Calculated properties

crystal & symmetry & functional & result & experiment \\
\hline
Pb$_2$Ba$_3$O$_7$ & P4$_2$/mnm, #136 & HSE & calculated min. direct gap 1.42 eV & - \\
FeN$_2$O$_6$ & P2$_1$/c, #14 & r2SCAN+U+rVV10 & calculated min. direct gap 2.10 eV & - \\
Be$_5$Hg$_2$Mg$_3$F$_{20}$ & I4$_1$/a, #88 & HSE & calculated min. direct gap 6.34 eV & - \\
Ag$_2$Ba$_3$O$_5$ & Pbca, #61 & HSE & calculated min. direct gap 1.95 eV; mass per unit volume 6.61 g/cm3; formation energy ΔE$_{cp}$ relative to the most competing phases 40 meV/atom & - \\
cubic LaAlO3 & Pm-3m & HSE & calculated min. direct gap 5.03 eV; mass per unit volume 6.59 g/cm3; formation energy ΔE$_{cp}$ relative to the most competing phases -40 meV/atom & LaAlO3 (perovskite, R-3c): band gap = 5.6 eV; LaAlO3 (rhombohedral perovskite, R-3c): density = 6.51 g/cm³ \\
ordered Mg$_{0.5}$Zn$_{0.5}$O & Pmmn, #59 & HSE & calculated min. direct gap 4.84 eV & Mg0.5Zn0.5O (alloy, P63mc): band gap = 4.5 eV (film) \\
Cd$_2$Mg$_6$S$_7$Cl$_2$ & Immm, #71 & HSE & calculated min. direct gap 3.35 eV; calculated E$_g$^SOC 3.14 eV & - \\
Hg$_2$GeSiP$_4$ & I-4, #82 & HSE & calculated min. direct gap 1.43 eV; calculated E$_g$^SOC 1.42 eV; mass per unit volume 5.98 g/cm3; formation energy ΔE$_{cp}$ relative to the most competing phases 0 meV/atom & - \\
PaAlO$_4$ & I4$_1$/amd, #141 & HSE & calculated min. direct gap 4.66 eV & - \\
Zr$_4$O$_5$N$_2$ & C2/m, #12 & GGA-PBEsol & calculated min. direct gap 3.08 eV & - \\
NaGaSi2O6 & I41/a & HSE & calculated min. direct gap 5.97 eV & - \\
Be$_2$Si$_2$As$_3$P & C2, #5 & HSE & calculated min. direct gap 1.65 eV; calculated E$_g$^SOC 1.51 eV & - \\
AlGaS$_3$ & Cc, #9 & HSE & calculated min. direct gap 3.45 eV & - \\
Nb$_4$MgO$_{10}$ & P1, #1 & HSE & calculated min. direct gap 1.32 eV & - \\
HfCuF$_7$ & P2$_1$, #4 & HSE & calculated min. direct gap 3.59 eV; calculated E$_g$^SOC 3.58 eV & - \\
ordered Mg$_{0.25}$Hg$_{0.75}$Te & P-43m, #215 & r2SCANh & calculated min. direct gap 0.81 eV; mass per unit volume 6.79 g/cm3; formation energy ΔE$_{cp}$ relative to the most competing phases 11 meV/atom & - \\
InPb$_2$Te$_2$Br & P2$_1$/m, #11 & HSE & calculated min. direct gap 1.29 eV & - \\
TlCoO2(OH)2 & Cm & HSE & calculated min. direct gap 2.58 eV & - \\
CaSnN2 & I41/amd & HSE & calculated min. direct gap 2.30 eV; calculated E$_g$^SOC 2.29 eV; mass per unit volume 5.86 g/cm3; formation energy ΔE$_{cp}$ relative to the most competing phases 106 meV/atom & CaSnN2 (R-3m): band gap = 2.3 eV (UV-vis diffuse reflectance) \\
In$_2$RbTe$_4$ & P-1, #2 & HSE & calculated min. direct gap 1.48 eV & - \\
GeI$_2$ & P6$_3$/m, #176 & HSE & calculated min. direct gap 1.20 eV & GeI2 (P-3m1): band gap = 2.59 eV (optical measurement) \\
AgHF2 & Pa-3 & HSE & calculated min. direct gap 3.40 eV; calculated E$_g$^SOC 3.26 eV & - \\
Sr2TaN3 & C2/c & HSE & calculated min. direct gap 3.56 eV; calculated E$_g$^SOC 3.51 eV & - \\
Sn$_3$Zn$_8$PbO$_{16}$ & P2, #3 & HSE & calculated min. direct gap 2.80 eV; calculated E$_g$^SOC 2.81 eV & - \\
MgSeO$_3$·3H$_2$O & P2$_1$3, #198 & HSE & calculated min. direct gap 6.59 eV & - \\
Ca$_3$TeSe$_2$ & P-3m1, #164 & HSE & calculated min. direct gap 3.20 eV; calculated E$_g$^SOC 2.02 eV & - \\
GeSiS3 & Pc & r2SCAN+rVV10 & calculated min. direct gap 2.07 eV & - \\
V$_5$Nb$_3$O$_{20}$ & P4, #75 & HSE & calculated min. direct gap 2.90 eV & - \\
Ge4Se3S & Pm & HSE & calculated min. direct gap 1.48 eV; calculated E$_g$^SOC 1.46 eV & GeS0.25Se0.75 (alloy, Pnma): band gap = 1.27 eV (nanostructure, diffuse reflectance) \\
Cr$_2$Ge$_3$O$_{12}$ & P2$_1$/c, #14 & HSE & calculated min. direct gap 1.83 eV; calculated E$_g$^SOC 1.71 eV & - \\
HfLu$_2$S$_5$ & C2/m, #12 & HSE & calculated min. direct gap 2.75 eV; calculated E$_g$^SOC 2.57 eV & - \\
W$_4$HgS$_8$ & R-3m, #166 & HSE & calculated min. direct gap 0.12 eV; calculated E$_g$^SOC 0.11 eV & - \\